First-principles data

r2SCAN predicts that K₂CdSiTe₄ in I4̄2m (+1.2% shear strain between [110] and [001]) has a static dielectric constant of 9.6.

r2SCAN predicts that Ag₄Au₄Ge in I4/mmm (remark: doubtful) has a density of states within about 0.2 eV of the Fermi level of 0.244 states/eV per atom.

Experimentally, MnRh (tetragonal CuAu (L1_0) type, P4/mmm) has an ordered moment of 2.3 μB (for Mn, 77 K, neutron diffraction). PBEsol gives MnRh in Pm-3m (remark: not the ground state) a density of states within about 0.4 eV of the Fermi level of 1.176 states/eV per atom, a highest zone-centre vibration of the computed cell of 209.4 cm⁻¹ and a largest spin moment on one atom of 3.422 μB.

In the lab, unstrained InGaZnO4 (R-3m) shows a band gap of 3.27 eV (powder, optical gap). HSE06 gives InGaZnO₄ in R3m (+2% biaxial strain in the (0001) plane, other dimensions held) a computed band gap of 2.80 eV.

r2SCAN predicts that Ga7As6N in I-4m2 has a computed band gap of 0.55 eV.

HSE06 gives MgSc₂CSb in P4/mmm an elastic constant C33 of 184.4 GPa, an elastic constant C44 of 77.17 GPa, a Poisson's ratio (Hill average) of 0.190, a longitudinal speed of sound in a polycrystal of 6.654 km/s, a transverse speed of sound in a polycrystal of 4.117 km/s and an elastic Debye temperature of 516.4 K.

PET-MAD-S 1.6 (machine-learned potential) predicts that BaLaPd₂Sb₂ in P3̄m1 (remark: without LO-TO splitting) has a highest zone-center phonon frequency of 172 cm⁻¹.

HSEsol predicts that TiTa3Si2 in Fmm2 (remark: without LO-TO splitting) has a highest zone-center phonon frequency of 453 cm⁻¹.

vdW-DF-cx gives ZnIr₂Sn₂ in P3̄m1 a density of states within about 0.2 eV of the Fermi level of 0.414 states/eV per atom.

PBEsol predicts that Mg₂SnGeN₄ in Pmn2₁ (-1.5% uniaxial strain along [100], other dimensions held) has a lowest optical phonon at the zone centre (negative if imaginary) of 98.54 cm⁻¹, a mean electronic relative permittivity of 5.587 and a long-wavelength refractive index (mean over directions) of 2.364.

PBEsol gives LiHfNO in Pmmn a lowest optical phonon at the zone centre (negative if imaginary) of 97.90 cm⁻¹, a mean electronic relative permittivity of 6.216 and a long-wavelength refractive index (mean over directions) of 2.493.

r2SCAN predicts that MoN in P6₃/mmc (at 3 GPa) has a resistivity at 300 K of 17.3 μΩ cm.

HSEsol+SOC gives Y₂IrRh in Fm3̄m a density of states within about 0.2 eV of the Fermi level of 0.277 states/eV per atom and a mean Fermi velocity of 4.749 10⁵ m/s.

PET-OMAD-S (machine-learned potential) predicts that CaIr₂SiPb in I4mm has a bulk modulus of 100 GPa.

PET-OMat-S (machine-learned potential) gives Ni2RhAl in P4/mmm a volume of 12.2 Å³ per atom.

HSE06+BSE predicts that KAlSeS in C2 has a refractive index at 589 nm with excitons of 2.098.

HSE06 predicts that MnAlF₅ in Immm (+2.4% biaxial strain in the (100) plane, other dimensions held) has a computed band gap of 5.90 eV.

SCAN gives antiperovskite Sr3SnO in Pm-3m (+1.6% uniaxial strain along [001]) a volume of 27.4 Å³ per atom.

r2SCAN gives PtFe₂Ni in R3̄m a density of states within about 0.2 eV of the Fermi level of 0.947 states/eV per atom, a mean Fermi velocity of 3.422 10⁵ m/s, a spin polarisation near the Fermi level of -68.58 % and a largest spin moment on one atom of 3.101 μB.

PET-OMat-S (machine-learned potential) predicts that TaRh₂Zn in I4/mmm has a shear modulus (Hill average) of 79.96 GPa, a Young's modulus (Hill average) of 213.1 GPa, an elastic constant C11 of 278.6 GPa, an elastic constant C12 of 161.4 GPa, an elastic constant C13 of 186.8 GPa and an elastic constant C33 of 284.5 GPa.

PET-OMAD-S (machine-learned potential) predicts that NaSr₂RbCl₆ in R3 has a shear modulus (Hill average) of 9.78 GPa, a Young's modulus (Hill average) of 25.43 GPa, an elastic constant C11 of 33.90 GPa, an elastic constant C12 of 19.90 GPa, an elastic constant C13 of 13.47 GPa and an elastic constant C33 of 30.28 GPa.

HSE06 predicts that Ru₂Co₂Ni in P2/m (-3% biaxial strain in the (001) plane) (remark: doubtful) has a volume of 12.3 Å³ per atom.

PBEsol gives YAsO₃ in R3m a hole mass (harmonic mean over directions) of 2.272 m_e, a shear modulus (Hill average) of 21.31 GPa, a Young's modulus (Hill average) of 58.27 GPa, a highest zone-centre vibration of the computed cell of 755.8 cm⁻¹, a Poisson's ratio (Hill average) of 0.367 and a longitudinal speed of sound in a polycrystal of 4.974 km/s.

r2SCAN gives Ga₂NAs in R3m (at 12 GPa) a resistivity from phonons at 300 K (in the basal plane) of 35.81 μΩ cm, a resistivity from phonons at 300 K (along c) of 67.14 μΩ cm, an electron-phonon coupling constant λ of 0.238 and an electrons' mean free path at 300 K of 14.95 nm.

LDA gives L10 PtPd (on the lattice of MnPd) a computed band gap of 0.00 eV.

rVV10 predicts that AuSbO₄ in C2/c (remark: doubtful) has a hole mass (harmonic mean over directions) of 4.295 m_e.

r2SCAN predicts that ScAl₂Si in I4/mmm has a density of states within about 0.2 eV of the Fermi level of 0.280 states/eV per atom, a mean Fermi velocity of 7.947 10⁵ m/s, a Drude plasma energy (mean over directions) of 5.707 eV, a Drude plasma energy (in the basal plane) of 5.769 eV, a Drude plasma energy (along c) of 5.581 eV and a resistivity times mean free path, ρλ (mean over directions) of 13.84 10⁻¹⁶ Ω m².

r2SCAN-L gives Zr2S in P63/mmc a computed band gap of 0.00 eV.

PET-OMat-S (machine-learned potential) gives Cs₂LaBiSe₄ in P2/m (remark: without LO-TO splitting) a highest zone-center phonon frequency of 155 cm⁻¹.

r2SCAN gives orthorhombic CsPbBr₃ (+0.8% uniaxial strain along [010]) a computed smallest direct gap of 3.374 eV.

evGW0@r2SCAN gives GaAl₄N₅ in I4/m a computed band gap of 5.23 eV.

PET-OMat-S (machine-learned potential) predicts that HfRuCoAl in F4̄3m has a shear modulus (Hill average) of 93.93 GPa, a Young's modulus (Hill average) of 241.1 GPa, an elastic constant C11 of 318.8 GPa, an elastic constant C12 of 118.8 GPa, an elastic constant C44 of 90.07 GPa and a Poisson's ratio (Hill average) of 0.283.